Computed values

W2MoS6, neutral S vacancy (next to 3 W) in a sheet, 27-atom cell, from the pure elements by GGA-PBE (remark: doubtful: it includes the strain energy of another functional's geometry) -> E<sub>f</sub> 2.63 eV
trigonal Ta<sub>2</sub>ZrC<sub>3</sub> (No. 164) by WC -> D(E) averaged from about 0.2 eV below to about 0.2 eV above E<sub>F</sub> 0.299 states/eV per atom
orthorhombic Ti<sub>2</sub>ZrPb<sub>3</sub>O<sub>9</sub> (No. 25), neutral missing Pb atom (site 2 of 2), 30-atom supercell, referenced to the pure elements by LAK (remark: doubtful: it includes the strain energy of another functional's geometry) -> E<sub>f</sub> 4.70 eV
CoAl6 (C2/m), (001) surface, 19.0 Å film by r²SCAN (remark: doubtful: it includes the strain energy of another functional's geometry) -> specific surface energy 1.04 J/m2
(001)-oriented α-cristobalite-like CO<sub>2</sub> surface, 5.6 Å thick film by HSE -> calculated E<sub>g</sub> (direct) 7.607 eV
(110)-oriented tetragonal TiHf<sub>3</sub>C<sub>2</sub>N<sub>2</sub> surface (No. 99), 11.4 Å thick film by GGA-PBE -> specific surface energy 1.43 J/m2
rhombohedral Ti<sub>4</sub>CN<sub>3</sub> (No. 166), N-site O (site 2 of 2), 8.33% O doping by r²SCAN -> D(E) averaged from about 0.4 eV below to about 0.4 eV above E<sub>F</sub> 0.362 states/eV per atom
monoclinic Al<sub>2</sub>Ga<sub>2</sub>InScN<sub>6</sub> (No. 8) by GGA-PBEsol -> electron effective mass 0.24 m_0
trigonal SnC<sub>2</sub>Si<sub>9</sub> (No. 143) by MACE-MPA-0 (machine-learned potential) -> elastic tensor component C<sub>44</sub> 28.57 GPa, maximum phonon frequency at Γ (simulation cell) 528.6 1/cm, excess enthalpy over a mechanical mixture of P3 SnSi<sub>3</sub> and P3 CSi<sub>3</sub> 25.87 meV/atom, polycrystalline Poisson's ratio ν (Hill average) 0.278, polycrystalline longitudinal sound velocity 6.031 km/s, transverse acoustic velocity v<sub>T</sub> in polycrystalline form 3.342 km/s
NaNCO (Cm) by HSE06@PBE -> calculated bandgap 5.82 eV
tetragonal ZrHfO<sub>4</sub> (No. 115), O-site N (next to 2 Zr), site fraction 1/16 by LAK -> total magnetization of the cell 1 μ_B, maximum local spin moment 0.512 μ_B
trigonal Ge<sub>2</sub>SbAuTe<sub>5</sub> (No. 156) by rev-vdW-DF2 -> a-axis length 4.226 Å, c-axis lattice parameter 16.06 Å
(110)-oriented tetragonal MoWN surface (No. 109), 6.0 Å thick film by GGA-PBE -> work function 3.83 eV
(11-20)-oriented ilmenite-type MgGeO<sub>3</sub> surface (No. 148), 9.9 Å thick film by HSE06@PBE -> ionization potential 8.29 eV
SiO2, (001) film, about 9 Å thick by HSE06@PBE -> calculated E<sub>g</sub> (direct) 5.579 eV
monoclinic Cd<sub>4</sub>SSe<sub>3</sub> (No. 8) by GGA-PBE -> cell volume per atom 28.9 Å³/atom
tetragonal Cs<sub>2</sub>FI (No. 127) by GGA-PBEsol -> average high-frequency dielectric constant 2.865, isotropically averaged refractive index n(λ → ∞) 1.692, refractive index difference n<sub>e</sub> − n<sub>o</sub> 0.072
triclinic ReMnS<sub>4</sub> (No. 2), two-dimensional crystal, 2 layers thick by GGA-PBE (remark: doubtful) -> CBM depth below vacuum 4.80 eV
cubic Ga (No. 225) by PET-OMat-S (machine-learned potential) -> cell volume per atom 18.9 Å³/atom; vs expt.: Ga (Cmcm): volume = 18.68 Å³/atom (257 K, diffraction)
tetragonal AlCo<sub>2</sub>Ti (No. 123) by LAK (remark: doubtful) -> D(E) averaged from about 0.4 eV below to about 0.4 eV above E<sub>F</sub> 0.286 states/eV per atom, spin polarisation near the Fermi level 81.85 %, maximum local spin moment 1.031 μ_B; vs expt.: AlCo2Ti (Fm-3m): ordered moment = 0.35 μB (for Co)
monoclinic CoIrSi<sub>2</sub> (No. 4) by GGA-PBEsol -> a-axis length 4.568 Å, unit-cell parameter b 4.599 Å, c-axis lattice parameter 4.584 Å, crystal density 10.60 g cm⁻³, average nearest-neighbor distance 2.362 Å, lattice angle β of the conventional cell 90.09 °
(001)-oriented monoclinic V<sub>2</sub>LiNaO<sub>6</sub> surface (No. 15), 5.4 Å thick film by GGA-PBEsol -> specific surface energy 0.38 J/m2
(100)-oriented tetragonal TiHfO<sub>4</sub> surface (No. 119), 7.8 Å thick film by GGA-PBE -> CBM depth below vacuum 3.89 eV
rhombohedral Mo<sub>2</sub>Ta<sub>2</sub>O<sub>11</sub> (No. 166) by MACE-MPA-0+D3(BJ) (machine-learned potential) -> cell volume per atom 16.8 Å³/atom